Task: estimate the DFT (PBEsol) result for CoSrO$_{6}$I (P312, trigonal).
Answer: lowest ω$_{opt}$(Γ) (< 0 if imaginary) 124.0 cm-1

Task: estimate the rVV10 result for Pt$_{2}$SSe$_{3}$ (Cm, monoclinic).
Answer: lowest ω$_{opt}$(Γ) (< 0 if imaginary) 86.89 cm-1

Task: estimate the DFT (PBEsol) result for Zn$_{3}$Be$_{3}$S$_{4}$Te$_{2}$ (P3m1, trigonal).
Answer: volume per atom 19 Å3/atom

As measured, HfB2 (P6/mmm) has a resistivity of 10 μΩ cm.
Task: estimate the DFT (r2SCAN) result for AlB2-type HfB2 (P6/mmm).
Answer: intrinsic resistivity at 300 K 5 uOhm cm

Q: What does DFT (r2SCAN) give for GaMoHf (Imma, orthorhombic)?
A: The volume per atom is 17 Å3/atom.

Q: What does DFT-LDA give for Ir$_{2}$Ta (P2/m, monoclinic)?
A: The density of electronic states g(E) within roughly 0.4 eV on either side of the Fermi level is 0.508 states/eV per atom.

Q: What does DFT (r2SCAN) give for BaSr2Ca2O5 (C2/m)?
A: The CBM effective mass is 0.55 m₀.

Task: estimate the DFT (r2SCAN) result for rock-salt cadmium sulphide (+4.5% axial strain along [001] at fixed cross-section).
Answer: energy relative to the unstrained structure 14.58 meV atom⁻¹ and uniaxial stress (tension positive) 4.661 GPa

Task: estimate the DFT (r2SCAN) result for ZnPt$_{3}$CaSr (R3m, rhombohedral) (at p = 20 GPa).
Answer: volume per atom 17 Å3/atom

Task: estimate the DFT (PBEsol) result for Cd$_{3}$MgBa$_{2}$Ge$_{4}$ (C222, orthorhombic).
Answer: ΔE$_{f}$ -0.4 eV per atom

Task: estimate the HSEsol result for Pd$_{5}$TlAs (P4/mmm, tetragonal).
Answer: volume per atom 16 Å3/atom

Q: What does PBE0 give for KRbSeS (P3m1, trigonal)?
A: The calculated E$_{g}$^dir is 3.122 eV.

Q: What does DFT (r2SCAN) give for BeHgS2 (Cm) (+1.5% biaxial strain in the (001) plane, other dimensions held)?
A: The lowest ω$_{opt}$(Γ) (< 0 if imaginary) is 23.50 cm-1, the average high-frequency dielectric constant is 6.699 and the directionally averaged long-wavelength refractive index is 2.588.

Task: estimate the DFT (r2SCAN) result for Ga4NP2Sb (P-4m2) (remark: doubtful: the gap is so narrow that the bands may be crossed or inverted).
Answer: calculated E$_{g}$^dir 0.064 eV

Q: What does DFT (PBEsol) give for Al$_{4}$NiCo (P4/mmm, tetragonal)?
A: The volume per atom is 15 Å3/atom.

Q: What does DFT (PBEsol) give for SnCs$_{2}$S$_{2}$O$_{8}$ (R-3m, rhombohedral) (remark: without LO-TO splitting)?
A: The ω$_{max}$(Γ) is 1141 cm-1.

Q: What does DFT (PBEsol) give for Ta$_{3}$MgB$_{8}$ (P6/mmm, hexagonal)?
A: The B$_{0}$ is 248 GPa.

Task: estimate the DFT (PBEsol) result for AuMnTiHf (P4mm, tetragonal) (at the lattice parameters of HfTiMnNi).
Answer: density of electronic states g(E) within roughly 0.2 eV on either side of the Fermi level 0.747 states/eV per atom and Fermi-surface average of v$_{F}$ 3.627 10⁵ m/s

Q: What does DFT (r2SCAN) give for rhombohedral LAO (R-3c, rhombohedral) (+1.6% axial strain along [0001] at fixed cross-section)?
A: The energy relative to the unstrained structure is 3.615 meV atom⁻¹ and the uniaxial stress (tension positive) is 6.519 GPa.

Task: estimate the DFT (r2SCAN) result for V$_{3}$TaCN (Cm, monoclinic).
Answer: mean bond length between the V site and its 3 nearest neighbours 2.026 angstrom

Experimentally, SnRh (P213) has a volume of 16.92 Å³/atom (diffraction).
Task: estimate the PET-OMAD-S (machine-learned potential) result for SnRh (P6$_{3}$/mmc, hexagonal).
Answer: volume per atom 19 Å3/atom

Q: What does DFT (r2SCAN) give for Sc$_{4}$P$_{3}$Se (Pm-3m, cubic)?
A: The volume per atom is 19 Å3/atom.

Q: What does r2SCAN+SOC give for PdRuP (F-43m, cubic)?
A: The ΔE$_{f}$ is -0.5 eV per atom.

Task: estimate the DFT (r2SCAN) result for ZnPdPtTi (I-4m2, tetragonal).
Answer: volume per atom 15 Å3/atom